Calculated properties

rVV10 predicts that Re₃S₂Se₆W in P3m1, #156 has an average volume per atom of 20.3 A^3/atom. DFT-PBE predicts that Ruddlesden–Popper Sr3Ti2O7 in I4/mmm (-2.4% uniaxial strain along [110]) has an average volume per atom of 13.1 A^3/atom. Experimentally, unstrained Sr3Ti2O7 (I4/mmm) has a volume of 12.92 Å³/atom (diffraction). DFT (r2SCAN) gives titania (TiO₂) in Pnma, #62 an average volume per atom of 16.5 A^3/atom. Experiment gives TiO2 (P42/mnm) a volume of 10.41 Å³/atom (diffraction). GFN1-xTB (tight binding) gives AlAs₄Ga₃ in Cc, #9 an average volume per atom of 23.4 A^3/atom. DFT-PBE predicts that Ba2ZrSnO6 in P4/mmm has an average volume per atom of 14.8 A^3/atom. DFT-PBE gives Cl₄MnNi in Cmmm, #65 an average volume per atom of 20.7 A^3/atom. DFT-PBEsol predicts that BiGeMg₁₀ in C2, #5 (pressure: 3 GPa) has an average volume per atom of 21.2 A^3/atom. DFT-PBEsol predicts that CdSe₂Zn in P4̄m2, #115 has an average volume per atom of 25.1 A^3/atom. DFT (r2SCAN) gives Zr2Mo2C3Si in P63mc (-1% uniaxial strain along [0001]) an average volume per atom of 12.8 A^3/atom. DFT-PBE gives LaFeSb3 in Pbcm an average volume per atom of 24.7 A^3/atom. PET-OMat-S (machine-learned potential) gives manganese disulfide (MnS₂) in Fd3̄m, #227 an average volume per atom of 18.4 A^3/atom. As measured, MnS2 (Pa-3) has a volume of 18.76 Å³/atom (diffraction). MACE-MPA-0 (machine-learned potential) gives Se₅TaV in I4mm, #107 an average volume per atom of 37.4 A^3/atom. MACE-MPA-0 (machine-learned potential) gives O₁₀Ta₃V in Pm, #6 (pressure: 20 GPa) an average volume per atom of 12.6 A^3/atom. DFT (LDA) gives W4SSe7 in Cm (+3% uniaxial strain along [100]) an average volume per atom of 19.8 A^3/atom. MACE-MPA-0 (machine-learned potential) predicts that Li2SeO4 in Cmcm has an average volume per atom of 11.5 A^3/atom. As measured, Li2SeO4 (R-3) has a volume of 12.41 Å³/atom (diffraction). DFT-PBEsol predicts that AlAs₂Ga in Cc, #9 has an average volume per atom of 23.0 A^3/atom. DFT-PBE predicts that GeO₈Si₂Sn in C2, #5 has an average volume per atom of 16.2 A^3/atom. DFT-PBEsol predicts that Ru4GeSi3 in R3 has an average volume per atom of 13.2 A^3/atom. PBE+D3(BJ) gives Ga₂In₆S₃Se₅ in P3m1, #156 (uniaxial strain ε = -1.5% along [11̄00]) an average volume per atom of 26.7 A^3/atom. PET-MAD-S 1.6 (machine-learned potential) predicts that Ca₃F₈Pb in P4/mmm, #123 has an average volume per atom of 14.4 A^3/atom. DFT-PBE gives LuNaO₆Ti₂ in Amm2, #38 (pressure: 7.5 GPa) an average volume per atom of 11.2 A^3/atom. DFT-PBEsol gives AgF₃Hg₂ in P3̄m1, #164 an average volume per atom of 14.9 A^3/atom. DFT (r2SCAN) gives Ag₃Sn₄ in I4/mmm, #139 an average volume per atom of 23.0 A^3/atom. PET-MAD-S 1.6 (machine-learned potential) predicts that HfSn3O8 in P2/m (+2.4% biaxial strain in the (001) plane) has an average volume per atom of 12.4 A^3/atom. DFT (r2SCAN) gives BaSr2Sn3O9 in P4/mmm (+0.8% uniaxial strain along [110]) an average volume per atom of 13.7 A^3/atom. PET-OMAD-S+D3(BJ) (machine-learned potential) predicts that MgO₂Sn in P4mm, #99 has an average volume per atom of 15.7 A^3/atom. DFT-PBEsol predicts that O₆PbRu₂Sr in Fm3̄m, #225 (pressure: 6 GPa) has an average volume per atom of 11.7 A^3/atom. DFT-PBEsol predicts that Ag₂Al₉Cu in P4/mmm, #123 (ε_biax = +0.8% in the (001) plane) has an average volume per atom of 16.1 A^3/atom. PBE+D3(BJ) predicts that C₂SiSn in I4̄2d, #122 has an average volume per atom of 12.9 A^3/atom. PET-OMat-S+D3(BJ) (machine-learned potential) gives Y3Sc2InN6 in P2/m (+1.5% uniaxial strain along [100]) an average volume per atom of 13.2 A^3/atom. DFT-PBEsol predicts that AlAsBiGa in I2₁2₁2₁, #24 has an average volume per atom of 26.9 A^3/atom. DFT-PBE gives MnNiSiV in F4̄3m, #216 (pressure: 16 GPa) an average volume per atom of 10.8 A^3/atom.